Relaxed structures from a DFT study of interstitial C in ZnTe (F-43m)

They can include metastable forms and reference structures, such as a clean host or a free molecule. Learned potentials proposed many of the starting structures, and made any amorphous part.

A periodic cell (1 C, 27 Te and 27 Zn atoms, charge -2), relaxed in r2SCAN+rVV10 with forces of up to 0.15 eV/Å left:
55
Lattice="9.1221 0 -9.1221 0 9.1221 -9.1221 9.1221 9.1221 0" pbc="T T T"
Zn 8.814 9.512 -17.308
Te 13.804 13.788 -16.693
Te 16.607 16.57 -16.593
C 10.129 10.414 -16.212
Zn 9.357 12.012 -15.477
Zn 15.149 12.094 -15.184
Zn 6.022 9.074 -15.096
Zn 18.196 15.085 -15.114
Zn 11.395 9.492 -15.048
Te 7.702 10.613 -13.795
Te 10.658 13.612 -13.797
Te 13.564 10.548 -13.749
Te 10.548 7.511 -13.602
Te 16.703 13.529 -13.587
Te 13.639 16.682 -13.592
Zn 15.23 9.167 -12.165
Zn 12.185 12.172 -12.207
Zn 9.238 15.171 -12.238
Zn 9.037 9.095 -12.121
Zn 15.202 15.145 -12.132
Zn 9.171 2.948 -12.003
Zn 2.994 9.081 -12.001
Te 4.803 10.683 -10.893
Te 10.661 4.69 -10.713
Te 10.622 10.639 -10.659
Te 7.645 13.676 -10.711
Te 7.54 7.58 -10.592
Te 13.688 7.625 -10.65
Te 13.653 13.652 -10.615
Te 10.515 16.676 -10.618
Te 16.78 10.538 -10.476
Zn 3.04 6.173 -9.152
Zn 6.11 3.056 -9.135
Zn 9.126 6.12 -9.114
Zn 5.952 9.121 -9.096
Zn 12.158 9.164 -9.108
Zn 9.108 12.178 -9.11
Te 2.428 10.42 -8.731
Te 7.671 4.531 -7.614
Te 10.644 7.631 -7.581
Te 7.574 10.623 -7.617
Te 13.697 10.635 -7.567
Te 10.637 13.681 -7.595
Te 4.463 7.648 -7.527
Zn 6.082 6.124 -6.232
Zn 3.025 3.052 -6.058
Zn 12.175 6.105 -6.072
Zn 9.098 9.155 -6.036
Te 4.614 4.58 -4.623
Te 7.593 7.573 -4.57
Te 10.669 10.618 -4.507
Zn 6.264 3.065 -3.253
Zn 3.112 6.114 -3.107
Zn 3.396 3.44 -0.284
Zn 6.135 6.093 -0.097

A periodic cell (1 C, 64 Te and 64 Zn atoms, charge -2), relaxed in r2SCAN+rVV10:
129
Lattice="-12.1628 0 12.1628 0 12.1628 12.1628 -12.1628 12.1628 0" pbc="T T T"
Zn -12.453 12.511 0.9
Zn -9.893 12.49 3.199
Te -4.523 4.554 4.521
Te -7.571 7.601 4.501
Te -13.657 13.661 4.511
Te -10.732 10.512 4.656
Zn -6.045 6.104 6.006
Zn -15.142 15.166 5.991
Zn -9.124 3.026 6.097
Zn -9.073 9.087 6.053
Zn -12.244 12.121 6.082
Te -7.563 4.597 7.531
Te -10.653 7.615 7.541
Te -16.641 13.651 7.495
Te -13.668 16.712 7.54
Te -4.541 7.614 7.56
Te -13.731 10.605 7.63
Te -7.599 10.654 7.564
Te -10.664 13.671 7.553
Zn -5.918 3.096 8.925
Zn -9.077 6.17 9.012
Zn -2.995 6.094 9.064
Zn -12.163 9.105 9.104
Zn -6.049 9.159 9.07
Zn -15.248 12.138 9.14
Zn -9.135 12.175 9.08
Zn -12.167 15.2 9.08
Zn -12.097 2.964 9.258
Zn -21.32 12.121 9.263
Te -19.538 13.738 10.4
Te -10.617 4.732 10.53
Te -13.692 7.599 10.629
Te -7.567 7.64 10.595
Te -10.64 10.638 10.615
Te -4.546 10.649 10.626
Te -13.693 13.678 10.614
Te -7.602 13.664 10.631
Te -16.679 16.748 10.581
Te -10.656 16.71 10.628
Te -13.647 19.744 10.588
Te -16.775 10.636 10.659
Zn -8.787 3.458 11.857
Zn -5.997 6.15 12.102
Zn -15.225 9.123 12.135
Zn -9.1 9.132 12.136
Zn -3.04 9.069 12.08
Zn -21.288 9.215 12.127
Zn -12.175 12.158 12.136
Zn -15.226 15.194 12.137
Zn -9.125 15.203 12.145
Zn -6.091 18.236 12.144
Zn -15.162 3.046 12.151
Zn -12.167 6.104 12.158
Zn -18.386 12.149 12.174
Zn -6.059 12.171 12.167
Zn -12.165 18.252 12.167
Te -21.907 13.48 12.603
Te -16.763 13.671 13.64
Te -13.608 4.528 13.681
Te -16.705 7.568 13.656
Te -10.635 7.63 13.666
Te -13.697 10.647 13.663
Te -7.587 10.637 13.679
Te -10.645 13.667 13.668
Te -4.535 13.668 13.694
Te -13.692 16.701 13.669
Te -7.606 16.704 13.681
Te -19.648 16.878 13.681
Te -16.681 19.762 13.675
Te -10.638 19.765 13.67
Te -19.89 10.708 13.758
Te -13.829 22.635 13.784
C -23.344 13.409 14.222
Zn -24.127 14.999 14.984
Zn -18.288 9.152 15.05
Zn -15.15 6.062 15.151
Zn -9.136 6.1 15.199
Zn -12.164 9.143 15.192
Zn -15.235 12.18 15.183
Zn -9.118 12.16 15.202
Zn -18.326 15.146 15.164
Zn -12.171 15.19 15.198
Zn -6.066 15.195 15.194
Zn -15.242 18.174 15.214
Zn -9.138 18.246 15.195
Zn -12.201 21.185 15.246
Zn -18.236 21.254 15.191
Zn -15.246 24.277 15.284
Te -19.912 13.624 16.617
Te -22.82 16.678 16.626
Te -13.687 7.616 16.701
Te -16.753 10.631 16.671
Te -10.638 10.645 16.729
Te -13.684 13.667 16.721
Te -7.595 13.674 16.726
Te -16.768 16.647 16.724
Te -10.643 16.698 16.723
Te -19.759 19.753 16.723
Te -13.727 19.66 16.767
Te -16.776 22.755 16.771
Zn -18.295 12.186 18.145
Zn -12.143 6.047 18.154
Zn -15.2 9.177 18.217
Zn -21.288 15.212 18.185
Zn -18.255 18.21 18.244
Zn -21.267 21.281 18.246
Zn -12.154 12.174 18.275
Zn -15.206 15.183 18.268
Zn -12.186 18.166 18.281
Zn -15.223 21.238 18.257
Zn -18.289 24.292 18.275
Te -22.792 19.705 19.698
Te -13.655 10.623 19.777
Te -16.72 13.624 19.755
Te -10.611 13.66 19.809
Te -13.657 16.63 19.837
Te -19.775 16.686 19.76
Te -16.734 19.713 19.778
Te -19.797 22.789 19.804
Zn -15.114 12.185 21.338
Zn -18.227 15.174 21.261
Zn -21.282 18.236 21.273
Zn -15.197 18.201 21.29
Zn -24.202 21.261 21.27
Zn -18.258 21.253 21.287
Te -16.729 16.69 22.808
Te -19.789 19.749 22.813
Te -22.925 22.813 22.867
Te -13.587 13.604 22.973

A periodic cell (1 C, 27 Te and 27 Zn atoms, charge -1, atomic moments summing to 0.5 μB), relaxed in r2SCAN+rVV10 with forces of up to 0.12 eV/Å left:
55
Lattice="9.1221 0 -9.1221 0 9.1221 -9.1221 9.1221 9.1221 0" pbc="T T T"
Te 13.762 13.735 -16.679
Te 16.552 16.591 -16.647
C 9.505 10.656 -16.415
Zn 9.134 12.087 -15.214
Zn 12.16 15.207 -15.188
Zn 15.11 18.202 -15.119
Te 10.675 7.703 -13.791
Te 7.532 10.627 -13.676
Te 13.76 10.665 -13.652
Te 10.65 13.611 -13.749
Te 16.799 13.683 -13.647
Te 13.612 16.691 -13.597
Zn 6.1 6.072 -12.155
Zn 12.126 6.143 -12.25
Zn 9.12 9.163 -12.214
Zn 12.175 12.179 -12.177
Zn 9.236 15.167 -12.171
Zn 12.076 18.176 -12.026
Te 7.664 7.579 -10.676
Te 13.665 7.599 -10.677
Te 4.656 10.611 -10.712
Te 10.644 10.647 -10.659
Te 16.693 10.656 -10.672
Te 7.611 13.663 -10.686
Te 13.655 13.704 -10.652
Te 10.702 4.59 -10.649
Te 10.472 16.735 -10.576
Zn 6.077 3.095 -9.154
Zn 12.113 15.287 -9.19
Zn 9.146 6.079 -9.111
Zn 6.134 9.094 -9.145
Zn 12.175 9.147 -9.13
Zn 9.12 12.183 -9.126
Zn 8.451 0.472 -8.479
Te 2.252 10.269 -8.149
Te 7.639 4.543 -7.622
Te 4.704 7.469 -7.633
Te 10.663 7.609 -7.601
Te 7.62 10.629 -7.603
Te 13.697 10.644 -7.605
Te 10.657 13.685 -7.617
Zn 3.046 3.05 -6.082
Zn 6.173 6.021 -6.085
Zn 0.036 6.103 -6.093
Zn 3.302 9.104 -6.112
Zn 9.135 9.127 -6.054
Zn 6.151 12.185 -6.061
Te 4.564 4.571 -4.57
Te 7.641 7.559 -4.553
Te 10.679 10.622 -4.538
Zn 6.095 3.032 -3.076
Zn 0.069 3.031 -2.998
Zn 6.121 9.087 -3.047
Zn 3.281 3.205 -0.087
Zn 6.067 6.053 -0.089

A periodic cell (1 C, 27 Te and 27 Zn atoms, charge +1, atomic moments summing to 0.6 μB), relaxed in r2SCAN+rVV10 with forces of up to 0.12 eV/Å left:
55
Lattice="9.1221 0 -9.1221 0 9.1221 -9.1221 9.1221 9.1221 0" pbc="T T T"
Te 11.59 10.463 -17.001
C 9.637 10.61 -16.679
Te 13.77 13.758 -16.66
Te 16.647 16.693 -16.636
Te 10.531 13.553 -13.81
Te 10.617 7.606 -13.681
Te 7.552 10.576 -13.691
Te 13.756 10.693 -13.612
Te 16.732 13.703 -13.641
Te 13.574 16.688 -13.629
Zn 12.077 12.2 -12.19
Zn 9.189 15.192 -12.17
Zn 9.1 9.149 -12.137
Zn 15.165 15.219 -12.148
Te 10.626 4.585 -10.66
Te 4.679 10.643 -10.736
Te 13.584 13.719 -10.672
Te 7.593 7.588 -10.646
Te 13.678 7.595 -10.642
Te 10.636 10.634 -10.643
Te 16.668 10.706 -10.645
Te 7.638 13.688 -10.644
Te 10.52 16.82 -10.536
Zn 15.1 12.22 -9.156
Zn 9.109 6.109 -9.099
Zn 6.124 9.134 -9.105
Zn 12.158 9.133 -9.118
Zn 9.136 12.168 -9.117
Zn 12.089 15.257 -9.131
Zn 8.888 0.181 -8.891
Te 7.576 4.535 -7.66
Te 4.663 7.494 -7.603
Te 10.64 7.598 -7.604
Te 7.626 10.636 -7.59
Te 13.673 10.635 -7.604
Te 10.643 13.679 -7.593
Zn 8.966 2.83 -6.255
Zn 3.048 3.043 -6.083
Zn 12.079 6.056 -6.05
Zn 9.14 9.12 -6.066
Zn 6.16 12.171 -6.072
Zn 9.125 15.183 -6.086
Zn 6.171 6.021 -6.033
Zn 15.084 9.086 -6.02
Zn 3.386 8.849 -5.779
Te 4.564 4.558 -4.562
Te 10.65 10.641 -4.556
Te 7.634 7.588 -4.544
Zn 6.172 3.091 -3.103
Zn 3.046 6.1 -3.06
Zn 9.135 12.149 -3.05
Zn 2.969 0.004 -2.968
Zn 6.125 9.08 -3.006
Zn 3.454 3.429 -0.337
Zn 6.129 6.116 -0.04

A periodic cell (1 C, 27 Te and 27 Zn atoms, atomic moments summing to 1.2 μB), relaxed in r2SCAN+rVV10 with forces of up to 0.13 eV/Å left:
55
Lattice="9.1221 0 -9.1221 0 9.1221 -9.1221 9.1221 9.1221 0" pbc="T T T"
Zn 8.825 9.521 -17.471
Te 13.781 13.734 -16.717
Te 16.636 16.634 -16.574
C 10.159 10.397 -16.222
Zn 9.254 11.925 -15.316
Zn 15.108 18.22 -15.103
Zn 11.515 9.453 -15.015
Te 10.632 13.598 -13.763
Te 7.622 10.603 -13.701
Te 13.573 10.584 -13.716
Te 10.506 7.544 -13.607
Te 16.684 13.551 -13.625
Te 13.639 16.638 -13.642
Zn 15.202 9.133 -12.153
Zn 12.167 12.185 -12.164
Zn 9.028 9.101 -12.062
Zn 15.186 15.137 -12.135
Zn 12.136 18.181 -12.129
Te 4.808 10.65 -10.904
Te 10.654 4.619 -10.72
Te 7.666 13.727 -10.676
Te 7.554 7.526 -10.584
Te 13.675 7.624 -10.633
Te 10.623 10.638 -10.644
Te 13.647 13.667 -10.602
Te 10.56 16.754 -10.604
Te 16.757 10.58 -10.513
Zn 6.081 3.067 -9.113
Zn 9.134 6.062 -9.079
Zn 3.043 6.175 -9.138
Zn 6.031 9.085 -9.092
Zn 12.143 9.154 -9.1
Zn 9.125 12.181 -9.118
Te 2.433 10.386 -8.617
Te 7.675 4.482 -7.575
Te 10.637 7.605 -7.592
Te 7.596 10.624 -7.628
Te 13.681 10.634 -7.578
Te 10.642 13.695 -7.607
Te 4.478 7.662 -7.524
Zn 6.117 6.129 -6.173
Zn 3.028 3.056 -6.082
Zn 12.131 6.061 -6.096
Zn 9.111 9.143 -6.066
Zn 6.048 12.073 -6.08
Zn 9.084 15.081 -6.016
Te 4.578 4.613 -4.632
Te 7.599 7.608 -4.563
Te 10.665 10.622 -4.548
Zn 6.244 3.185 -3.217
Zn 3.094 6.143 -3.099
Zn 9.209 6.109 -3.103
Zn 9.141 12.075 -2.975
Zn 3.535 3.455 -0.47
Zn 6.138 6.132 -0.065

A periodic cell (1 C, 27 Te and 27 Zn atoms, charge -1, atomic moments summing to 0.6 μB), relaxed in r2SCAN+rVV10 with forces of up to 0.14 eV/Å left:
55
Lattice="9.1221 0 -9.1221 0 9.1221 -9.1221 9.1221 9.1221 0" pbc="T T T"
Zn 8.913 9.489 -17.454
Te 13.733 13.724 -16.762
Te 16.64 16.631 -16.581
C 10.206 10.376 -16.203
Zn 9.319 11.94 -15.427
Zn 6.015 9.102 -15.09
Zn 18.186 15.078 -15.121
Zn 11.438 9.359 -15.027
Te 10.636 13.604 -13.772
Te 13.543 10.542 -13.727
Te 7.689 10.608 -13.742
Te 10.508 7.484 -13.56
Te 16.64 13.533 -13.643
Te 13.634 16.657 -13.638
Zn 15.219 9.161 -12.158
Zn 12.175 12.18 -12.184
Zn 9.24 15.228 -12.208
Zn 3.033 9.087 -12.086
Zn 9.035 9.094 -12.069
Zn 15.18 15.14 -12.138
Te 4.824 10.674 -10.892
Te 10.584 4.709 -10.78
Te 7.677 13.723 -10.67
Te 7.517 7.561 -10.588
Te 13.694 7.63 -10.629
Te 10.627 10.64 -10.639
Te 13.645 13.662 -10.601
Te 10.567 16.755 -10.587
Te 16.777 10.57 -10.497
Zn 6.101 3.069 -9.121
Zn 9.102 6.11 -9.095
Zn 3.056 6.185 -9.12
Zn 5.98 9.098 -9.07
Zn 12.156 9.161 -9.096
Zn 9.126 12.18 -9.102
Te 2.464 10.436 -8.672
Te 7.68 4.503 -7.588
Te 10.635 7.618 -7.59
Te 7.582 10.626 -7.617
Te 13.696 10.643 -7.567
Te 10.645 13.697 -7.59
Te 4.479 7.646 -7.483
Zn 6.113 6.113 -6.183
Zn 3.035 3.062 -6.063
Zn 12.144 6.063 -6.099
Zn 9.107 9.15 -6.052
Zn 5.977 12.063 -6.098
Te 4.618 4.582 -4.606
Te 7.608 7.596 -4.554
Te 10.668 10.629 -4.53
Zn 6.297 3.127 -3.212
Zn 3.134 6.13 -3.096
Zn 9.119 12.087 -2.972
Zn 3.348 3.468 -0.482
Zn 6.136 6.114 -0.05

A periodic cell (1 C, 27 Te and 27 Zn atoms, charge +1, atomic moments summing to 0.6 μB), relaxed in r2SCAN+rVV10 with forces of up to 0.12 eV/Å left:
55
Lattice="9.1221 0 -9.1221 0 9.1221 -9.1221 9.1221 9.1221 0" pbc="T T T"
Te 10.725 10.73 -16.836
Te 13.719 13.707 -16.754
Te 16.731 16.832 -16.692
Zn 9.108 6.143 -15.22
Zn 12.133 9.207 -15.242
Zn 9.097 12.091 -15.2
Zn 15.178 12.188 -15.192
Te 13.668 16.602 -13.819
Te 10.577 7.714 -13.725
Te 13.68 10.648 -13.698
Te 10.601 13.638 -13.691
Te 16.728 13.696 -13.715
Te 7.46 10.763 -13.571
Zn 9.09 3.07 -12.154
Zn 12.084 6.21 -12.203
Zn 15.184 9.135 -12.164
Zn 9.051 9.216 -12.178
Zn 12.144 12.152 -12.177
Zn 15.187 15.176 -12.179
Te 4.784 9.678 -10.858
Te 10.634 4.601 -10.704
Te 7.702 7.479 -10.656
Te 16.711 10.649 -10.665
C 4.509 11.631 -10.654
Te 13.67 13.661 -10.665
Te 13.665 7.617 -10.649
Te 10.625 10.645 -10.641
Te 7.593 13.754 -10.577
Te 10.561 16.664 -10.631
Zn 12.164 15.174 -9.154
Zn 9.134 0.083 -9.114
Zn 9.163 5.988 -9.061
Zn 15.221 6.201 -9.073
Zn 12.148 9.127 -9.129
Zn 9.142 12.192 -9.147
Zn 15.187 12.158 -9.134
Zn 6.415 8.77 -8.797
Te 7.581 4.516 -7.585
Te 4.519 7.541 -7.553
Te 10.619 7.6 -7.607
Te 13.656 10.648 -7.612
Te 7.615 10.68 -7.6
Te 10.621 13.707 -7.601
Zn 12.075 5.982 -6.156
Zn 3.047 3.07 -6.115
Zn 6.104 6.058 -6.053
Zn 9.115 9.136 -6.082
Zn 6.076 0.09 -6.042
Te 4.466 4.648 -4.582
Te 7.592 7.615 -4.569
Te 10.624 10.681 -4.583
Zn 11.84 8.788 -3.366
Zn 9.072 6.049 -3.084
Zn 5.83 3.315 -2.827
Zn 3.18 3.17 -0.192

A periodic cell (1 C, 64 Te and 64 Zn atoms, charge +1, atomic moments summing to 0.6 μB), relaxed in r2SCAN+rVV10 with forces of up to 0.12 eV/Å left:
129
Lattice="-12.1628 0 12.1628 0 12.1628 12.1628 -12.1628 12.1628 0" pbc="T T T"
Zn -6.081 3.036 3.043
Zn -12.159 9.139 3.039
Zn -3.028 6.031 3.065
Zn -6.053 9.045 3.096
Zn -15.195 12.174 3.051
Te -10.641 10.681 4.532
Te -4.562 4.531 4.583
Te -7.621 7.582 4.584
Te -13.683 13.701 4.559
Zn -6.06 0.058 6.118
Zn -9.102 3.051 6.052
Zn -12.169 6.106 6.079
Zn -6.057 6.087 6.077
Zn -15.204 9.138 6.083
Zn -3.034 9.112 6.083
Zn -9.129 9.168 6.061
Zn -12.175 12.178 6.07
Zn -6.076 12.152 6.091
Zn -15.256 15.154 6.142
Zn -9.123 15.197 6.089
Zn -12.185 18.189 6.067
Te -7.659 4.632 7.579
Te -4.56 7.604 7.608
Te -10.68 7.673 7.571
Te -7.602 10.646 7.605
Te -13.713 10.682 7.602
Te -10.646 13.678 7.602
Te -13.699 16.692 7.611
Te -16.866 13.776 7.743
Zn -12.191 3.055 9.146
Zn -3.034 6.085 9.104
Zn -9.17 6.168 9.088
Zn -0.063 9.04 9.091
Zn -6.084 9.129 9.129
Zn -12.191 9.17 9.121
Zn -15.242 12.225 9.101
Zn -9.126 12.168 9.126
Zn -3.046 12.158 9.122
Zn -12.158 15.198 9.127
Zn -6.084 15.192 9.122
Zn -9.13 18.218 9.114
Zn -6.296 3.291 9.345
Te -19.633 12.713 10.517
Te -10.657 4.611 10.6
Te -13.653 7.563 10.621
Te -7.604 7.607 10.645
Te -16.616 10.52 10.632
Te -10.646 10.646 10.65
Te -4.561 10.648 10.647
Te -13.679 13.668 10.647
Te -7.602 13.679 10.646
Te -10.643 16.713 10.648
C -19.776 14.686 10.662
Te -16.693 16.793 10.707
Te -13.705 19.742 10.666
Zn -8.947 3.2 11.986
Zn -15.17 15.207 12.146
Zn -9.115 21.229 12.148
Zn -12.138 0.058 12.18
Zn -12.164 6.07 12.186
Zn -6.05 6.164 12.206
Zn -15.123 9.012 12.212
Zn -9.123 9.125 12.165
Zn -3.023 9.164 12.172
Zn -12.161 12.152 12.176
Zn -6.083 12.169 12.171
Zn -9.124 15.192 12.165
Zn -3.044 15.199 12.167
Zn -12.161 18.228 12.166
Zn -6.074 18.21 12.174
Zn -17.879 11.772 12.518
Te -22.671 13.754 13.551
Te -13.668 4.53 13.685
Te -16.712 7.548 13.706
Te -10.64 7.596 13.684
Te -13.68 10.623 13.696
Te -7.604 10.644 13.687
Te -16.697 13.707 13.711
Te -10.648 13.679 13.692
Te -4.559 13.679 13.69
Te -13.686 16.724 13.696
Te -7.608 16.71 13.692
Te -19.72 16.769 13.697
Te -16.692 19.826 13.722
Te -10.65 19.757 13.689
Te -13.653 22.841 13.685
Te -19.787 10.553 13.755
Zn -24.27 15.158 15.15
Zn -9.147 6.065 15.202
Zn -12.165 9.101 15.212
Zn -6.08 9.165 15.229
Zn -15.186 12.145 15.226
Zn -21.297 12.225 15.182
Zn -9.127 12.156 15.202
Zn -18.265 15.214 15.232
Zn -12.163 15.204 15.206
Zn -9.127 18.237 15.202
Zn -15.2 18.259 15.209
Te -13.684 7.578 16.731
Te -16.722 10.627 16.729
Te -10.645 10.628 16.723
Te -19.758 13.675 16.733
Te -13.681 13.677 16.726
Te -7.601 13.671 16.727
Te -22.803 16.689 16.712
Te -16.71 16.72 16.721
Te -10.655 16.73 16.732
Te -19.745 19.725 16.692
Te -13.683 19.788 16.723
Te -16.724 22.841 16.754
Zn -9.165 9.016 18.168
Zn -12.175 12.151 18.23
Zn -15.204 15.197 18.244
Zn -18.24 18.224 18.244
Te -10.665 13.714 19.744
Te -13.677 16.721 19.749
Te -19.753 22.686 19.667
Te -13.683 10.635 19.766
Te -16.72 13.677 19.762
Te -19.761 16.712 19.764
Te -22.826 19.713 19.751
Te -16.712 19.748 19.752
Zn -9.476 11.777 20.932
Zn -15.206 18.224 21.279
Zn -18.247 21.224 21.288
Te -13.684 13.676 22.807
Te -16.721 16.708 22.802
Te -19.761 19.725 22.806
Te -22.885 22.711 22.824

A periodic cell (1 C, 27 Te and 27 Zn atoms, charge -2), relaxed in HSE06:
55
Lattice="9.1221 0 -9.1221 0 9.1221 -9.1221 9.1221 9.1221 0" pbc="T T T"
Zn 8.831 9.499 -17.333
Te 13.807 13.8 -16.694
Te 16.602 16.572 -16.591
C 10.139 10.401 -16.226
Zn 9.372 12.003 -15.485
Zn 15.141 12.09 -15.19
Zn 6.024 9.078 -15.094
Zn 11.401 9.486 -15.055
Zn 18.194 15.082 -15.118
Te 7.708 10.615 -13.799
Te 10.651 13.617 -13.79
Te 13.566 10.54 -13.748
Te 10.544 7.508 -13.6
Te 16.699 13.528 -13.593
Te 13.638 16.692 -13.588
Zn 15.231 9.165 -12.167
Zn 12.186 12.17 -12.208
Zn 9.247 15.187 -12.223
Zn 9.033 9.093 -12.12
Zn 15.202 15.144 -12.135
Zn 9.168 2.951 -12.007
Zn 2.983 9.086 -11.994
Te 4.788 10.679 -10.881
Te 10.658 4.696 -10.72
Te 10.624 10.637 -10.662
Te 7.65 13.677 -10.715
Te 7.532 7.585 -10.591
Te 13.69 7.632 -10.65
Te 13.651 13.652 -10.614
Te 10.509 16.704 -10.592
Te 16.785 10.534 -10.483
Zn 6.115 3.054 -9.137
Zn 9.12 6.118 -9.117
Zn 3.038 6.18 -9.147
Zn 5.935 9.119 -9.086
Zn 12.159 9.165 -9.11
Zn 9.11 12.17 -9.114
Te 2.442 10.399 -8.725
Te 7.673 4.529 -7.608
Te 10.642 7.631 -7.584
Te 7.574 10.619 -7.616
Te 13.701 10.636 -7.57
Te 10.64 13.677 -7.596
Te 4.452 7.654 -7.514
Zn 6.084 6.127 -6.233
Zn 3.028 3.045 -6.057
Zn 12.175 6.109 -6.067
Zn 9.098 9.15 -6.036
Te 4.616 4.582 -4.626
Te 7.594 7.568 -4.568
Te 10.663 10.62 -4.508
Zn 6.259 3.06 -3.248
Zn 3.12 6.119 -3.109
Zn 3.388 3.439 -0.284
Zn 6.141 6.098 -0.102

A periodic cell (27 Te and 27 Zn atoms), relaxed in DD-RSH-CAM:
54
Lattice="9.1221 0 -9.1221 0 9.1221 -9.1221 9.1221 9.1221 0" pbc="T T T"
Te 10.662 10.66 -16.746
Te 13.689 13.699 -16.733
Te 16.733 16.724 -16.729
Zn 9.119 6.079 -15.2
Zn 12.163 9.136 -15.214
Zn 15.203 12.175 -15.206
Te 10.648 7.601 -13.696
Te 7.616 10.645 -13.701
Te 13.685 10.646 -13.692
Te 10.655 13.694 -13.699
Te 16.719 13.684 -13.677
Te 13.694 16.747 -13.677
Zn 9.129 3.055 -12.157
Zn 6.077 6.095 -12.157
Zn 9.128 9.131 -12.178
Zn 12.166 12.174 -12.173
Te 7.596 7.623 -10.656
Te 13.692 7.608 -10.651
Te 10.643 10.644 -10.654
Te 4.575 10.666 -10.66
Te 7.617 13.689 -10.663
Te 10.653 4.58 -10.648
Te 16.73 10.648 -10.645
Te 13.679 13.685 -10.642
Te 10.646 16.729 -10.645
Zn 9.13 0.013 -9.121
Zn 6.089 3.054 -9.125
Zn 3.035 6.09 -9.121
Zn 9.128 6.116 -9.137
Zn 6.072 9.143 -9.131
Zn 12.174 9.14 -9.132
Zn 9.124 12.172 -9.132
Te 7.615 4.574 -7.618
Te 4.559 7.609 -7.614
Te 10.653 7.615 -7.61
Te 7.599 10.649 -7.61
Te 13.692 10.646 -7.603
Te 10.639 13.681 -7.603
Zn 6.093 0.008 -6.086
Zn 3.047 3.051 -6.085
Zn 9.14 3.062 -6.101
Zn 6.094 6.104 -6.103
Zn 12.181 6.113 -6.083
Zn 9.13 9.146 -6.089
Te 4.577 4.571 -4.584
Te 7.61 7.611 -4.573
Te 10.647 10.65 -4.56
Zn 6.103 3.049 -3.068
Zn 3.06 6.095 -3.058
Zn 9.138 6.099 -3.056
Zn 3.044 0.019 -3.031
Zn 6.092 9.139 -3.05
Zn 3.063 3.062 -0.019
Zn 6.099 6.092 -0.017

A periodic cell (1 C, 27 Te and 27 Zn atoms, charge -2), relaxed in HSE06 with forces of up to 0.11 eV/Å left:
55
Lattice="9.1221 0 -9.1221 0 9.1221 -9.1221 9.1221 9.1221 0" pbc="T T T"
Zn 9.016 9.329 -17.538
Te 13.779 13.828 -16.68
Te 16.611 16.601 -16.586
C 10.241 10.294 -16.339
Zn 9.436 11.859 -15.531
Zn 11.506 9.324 -15.178
Zn 15.104 12.11 -15.175
Zn 6.012 9.073 -15.08
Zn 18.157 15.087 -15.098
Te 7.735 10.604 -13.819
Te 10.617 13.59 -13.797
Te 13.547 10.537 -13.745
Te 10.531 7.505 -13.594
Te 16.644 13.564 -13.577
Te 13.594 16.733 -13.556
Zn 15.222 9.188 -12.172
Zn 12.16 12.165 -12.207
Zn 9.232 15.189 -12.209
Zn 9.023 9.079 -12.107
Zn 15.155 15.183 -12.109
Zn 9.126 2.989 -12.02
Zn 2.952 9.193 -11.893
Te 4.871 10.746 -10.951
Te 10.631 4.716 -10.716
Te 7.655 13.698 -10.689
Te 7.504 7.604 -10.563
Te 13.691 7.639 -10.644
Te 10.609 10.628 -10.649
Te 13.634 13.635 -10.598
Te 16.777 10.544 -10.493
Te 10.507 16.703 -10.55
Zn 6.117 3.052 -9.11
Zn 3.014 6.132 -9.11
Zn 9.089 6.126 -9.097
Zn 5.869 9.189 -9.074
Zn 12.15 9.156 -9.099
Zn 9.095 12.153 -9.104
Te 2.587 10.438 -8.781
Te 7.699 4.49 -7.577
Te 10.624 7.633 -7.569
Te 7.544 10.633 -7.591
Te 13.691 10.63 -7.557
Te 10.61 13.664 -7.568
Te 4.448 7.633 -7.511
Zn 6.099 6.108 -6.215
Zn 3.022 3.033 -6.045
Zn 12.15 6.122 -6.027
Zn 9.085 9.155 -6.029
Te 4.605 4.593 -4.628
Te 7.59 7.57 -4.557
Te 10.636 10.636 -4.488
Zn 6.343 3.13 -3.318
Zn 3.106 6.133 -3.096
Zn 3.432 3.509 -0.352
Zn 6.135 6.119 -0.064

A periodic cell (1 C, 27 Te and 27 Zn atoms, charge -2), relaxed in DD-RSH-CAM with forces of up to 0.13 eV/Å left:
55
Lattice="9.1221 0 -9.1221 0 9.1221 -9.1221 9.1221 9.1221 0" pbc="T T T"
Zn 9.007 9.333 -17.544
Te 13.787 13.83 -16.668
Te 16.602 16.589 -16.565
C 10.245 10.299 -16.343
Zn 9.469 11.91 -15.564
Zn 11.517 9.325 -15.179
Zn 15.102 12.088 -15.19
Zn 5.998 9.066 -15.061
Zn 18.158 15.062 -15.094
Te 7.772 10.59 -13.859
Te 10.624 13.607 -13.794
Te 13.542 10.534 -13.741
Te 10.517 7.498 -13.588
Te 16.653 13.524 -13.571
Te 13.577 16.737 -13.517
Zn 15.228 9.186 -12.178
Zn 12.173 12.178 -12.202
Zn 9.227 15.182 -12.196
Zn 9.003 9.072 -12.096
Zn 15.179 15.164 -12.125
Zn 9.158 2.962 -12.003
Zn 2.93 9.18 -11.855
Te 4.877 10.756 -10.973
Te 10.626 4.724 -10.716
Te 10.616 10.626 -10.665
Te 7.647 13.677 -10.692
Te 13.699 7.635 -10.649
Te 13.62 13.67 -10.585
Te 7.468 7.616 -10.543
Te 16.772 10.545 -10.488
Te 10.446 16.725 -10.513
Zn 6.111 3.068 -9.122
Zn 9.089 6.142 -9.106
Zn 2.986 6.162 -9.093
Zn 5.819 9.198 -9.057
Zn 12.158 9.162 -9.11
Zn 9.102 12.142 -9.114
Te 2.589 10.459 -8.782
Te 7.697 4.505 -7.582
Te 10.633 7.643 -7.577
Te 7.546 10.621 -7.604
Te 13.706 10.628 -7.566
Te 10.608 13.649 -7.566
Te 4.419 7.646 -7.469
Zn 6.089 6.102 -6.208
Zn 12.153 12.142 -6.054
Zn 12.162 6.137 -6.032
Zn 9.084 9.153 -6.031
Te 4.605 4.577 -4.624
Te 7.588 7.568 -4.555
Te 10.649 10.622 -4.492
Zn 6.373 3.104 -3.355
Zn 3.115 6.133 -3.109
Zn 3.471 3.527 -0.388
Zn 6.149 6.115 -0.074
